formula, space group, functional, V/N [Å³/atom], expt.
CuCdGaO3, P3m1, MACE-MPA-0 (machine-learned potential), 11.5, -
Pt, Fm-3m, r2SCAN, 15.3, volume = 15.09 Å³/atom (diffraction)